* InGaSe2 (space group No. 8), two-dimensional crystal, 2-layer: PBE+D3(BJ) IP 5.54 eV
* KCaCO3F, (11-20)-oriented slab, ca. 8 Å thick: r2SCAN+rVV10 IP 6.08 eV
* SnSi4C2Ge3 (space group No. 8), (010) face, thickness t = 3.6 Å: DFT (PBEsol) IP 4.89 eV
* alpha-quartz GeO2 (space group No. 154), (0001) face, thickness t = 7.6 Å: PBE+D3 IP 8.16 eV
* Al2O3, (100)-oriented slab, ≈12 Å thick, Al → Ga substitution at the outermost Al sites: HSE06@PBE IP 8.50 eV
* LiCuClBr (space group P3m1), (11-20) surface, 15.5 Å film: rVV10 IP 5.13 eV
* Li2HOI (space group No. 62), (001) face, thickness t = 9.9 Å: hybrid DFT (HSE06) IP 6.49 eV
* YOCl, two-dimensional crystal: HSE06@PBE IP 8.46 eV
* Hg3O2Cl2 (space group No. 14), (001) face, thickness t = 12.8 Å: DFT (PBE) (remark: doubtful: the cells may differ in a second way, such as a distortion that only some of them made, so their differences needn't come from the stated change) IP 7.09 eV
* Ge2Sb4Se3Te5 (space group Cm), sheet, 2 layers: r2SCAN+rVV10 (remark: doubtful) IP 5.89 eV
* rutile CrO2 (space group No. 136), (001) face, thickness t = 5.8 Å: DFT-LDA IP 6.35 eV
* Na4MgTe2Cl2 (space group No. 139), (100) face, thickness t = 5.9 Å: DFT (PBE) IP 4.73 eV
* SnSSe, two-dimensional crystal: RPBE (remark: doubtful) IP 6.10 eV
* Ge3H, two-dimensional crystal, outermost H replaced by Br: DFT (PBEsol) IP 5.40 eV
* SnGe (space group F-43m), (110) surface, 6.6 Å film, hydrogen-capped: DFT (PBE) IP 4.66 eV
* SiSn (space group No. 156), (11-20) face, 6.4 Å thick hydrogen-passivated film: HSE06@PBE IP 5.06 eV
* In3GaTe4 (space group No. 121), (100) face, thickness t = 4.1 Å: DFT (PBEsol) IP 4.89 eV
* SrCaSTe (space group No. 160), (11-20) face, thickness t = 8.8 Å: PW91 IP 4.08 eV
* alpha-quartz SiO2 (space group P3221), (0001) surface, 9.1 Å film: DFT (r2SCAN) IP 8.70 eV [experiment: SiO2 (amorphous): ionisation energy = 9.4 eV]
* Pb2SnSe2Te (space group Imm2), (010) surface, 9.3 Å film: HSE06@PBE IP 4.37 eV
* TlI (space group No. 225), (110) face, thickness t = 12.6 Å: DFT (PBE) IP 5.32 eV [experiment: TlI (Cmcm): ionisation energy = 5.6 eV (p-type)]
* cubic SrF2 (space group No. 225), (111) face, thickness t = 6.8 Å: DFT (PBE) IP 7.64 eV [experiment: SrF2 (Fm-3m): ionisation energy = 10.96 eV (printed as work function, counted from valence band top)]
* Ge5Si (space group No. 44), (100) face, 6.0 Å thick hydrogen-passivated film: DFT (PBE) IP 4.61 eV
* AlN, (10-10)-oriented slab, ≈14 Å thick, Al → Ga substitution at the outermost Al sites: DFT (PBE) IP 5.87 eV
* Cs2SnBrCl5 (space group No. 107), (100) face, thickness t = 14.8 Å: DFT (r2SCAN) IP 7.34 eV
* HfSSe (space group No. 12), two-dimensional crystal, 2-layer: r2SCAN+D3(BJ) IP 6.09 eV
* CdCl2-type NiCl2 (space group R-3m), sheet, 2 layers: LDA+U IP 7.71 eV
* WS2 (space group No. 194), two-dimensional crystal, 3-layer: hybrid DFT (HSE06) IP 5.54 eV [experiment: WS2 (R3m): ionisation energy = 5.74 eV (film, 1 layer)]
* MgCdSe2 (space group No. 186), (10-10) face, thickness t = 3.7 Å: HSE06@PBE IP 6.45 eV
* CdZnPF (space group P-6m2), (11-20) surface, 8.1 Å film: DFT-LDA IP 5.39 eV
* hexagonal-diamond Ge, (10-10) face, 6.9 Å thick hydrogen-passivated film: DFT-LDA IP 4.04 eV
* BiSb5Se3Te6 (space group No. 8), two-dimensional crystal, layer number N = 1: DFT-LDA IP 5.25 eV